DFT results

According to DFT-PBEsol, MoP4 (C2/m) has an electron-phonon coupling constant λ of 0.603 and an electrons' mean free path at 300 K of 7.711 nm.
According to DFT-r2SCAN, NbNiCu$_{2}$ (Pmmn, No. 59) has a lattice constant a of 4.295 Å, a lattice constant b of 5.241 Å, a lattice constant c of 4.545 Å, a density of 9.045 g/cm³ and a mean distance to the nearest neighbour of 2.530 Å.
According to DFT (LDA), Ag$_{2}$InF$_{5}$ (Immm, No. 71) (remark: doubtful: it includes the strain energy of another functional's geometry) has a formation energy of -1.81 eV/atom.
At the DFT-HSE06 level, ZrAg$_{2}$Au (I4/mmm, No. 139) shows a volume of 18.3 Å³/atom.
According to DFT-r2SCAN, RbLiZnF6 (P312) (remark: doubtful: two programs disagree under PBEsol) has a density of states within about 0.2 eV of the Fermi level of 1.140 states/eV per atom.
According to DFT-PBEsol, BaCoNiAs$_{2}$ (I-4m2, No. 119) has a volume of 19.0 Å³/atom.
At the N12 level, Cu$_{2}$InGaTe$_{4}$ (I-42m, No. 121) (+1.5% equibiaxial strain in (001), other strain components zero) shows a lowest optical phonon at the zone centre (negative if imaginary) of 53.76 cm⁻¹.
According to PBEsol+SOC, ScInS$_{2}$ (R3m, No. 160) has a computed smallest direct gap of 1.457 eV.
According to rVV10, Ti$_{3}$GaC (Pm-3m, No. 221) has a volume of 14.6 Å³/atom.
At the DFT-r2SCAN level, Cs$_{2}$SICl$_{3}$Br$_{2}$ (Fmm2, No. 42) shows a density of 3.701 g/cm³, a mean distance to the nearest neighbour of 2.746 Å, a lattice constant a of 10.83 Å, a lattice constant b of 10.98 Å, a lattice constant c of 10.42 Å and a mean distance from Cl to its nearest neighbour of 2.361 Å.
According to DFT-HSE06, Hg$_{5}$Se$_{2}$Te$_{3}$ (R3m, No. 160) (-0.75% uniaxial deformation along [1-100]) has an energy relative to the unstrained cell of 0.271 meV/atom and a uniaxial stress, positive in tension of -0.369 GPa.
According to DFT-PBEsol, CdSe (P4$_{2}$/mnm, No. 136) has a volume of 29.8 Å³/atom. When CdSe (P63mc) is measured, the volume is 28.05 Å³/atom (diffraction).
At the HSEsol level, CrB-type ScSi (Cmcm) (at 2.5 GPa) (remark: without LO-TO splitting) shows a highest zone-center phonon of 424 cm-1.
According to LDA (VWN), MgScIrCu (F-43m, No. 216) has a density of states within about 0.2 eV of the Fermi level of 0.558 states/eV per atom and a mean Fermi velocity of 4.869 10⁵ m/s.
According to DFT-PBEsol, NbTi$_{2}$RuN$_{4}$ (P3m1, No. 156) has a density of 7.295 g/cm³, a mean distance to the nearest neighbour of 2.128 Å, a lattice constant a of 2.906 Å, a lattice constant c of 10.76 Å and a mean distance from the Ti site to its 6 nearest neighbours of 2.131 Å.
According to DFT-r2SCAN, RbHS (I4/m, No. 87) has a volume of 22.9 Å³/atom.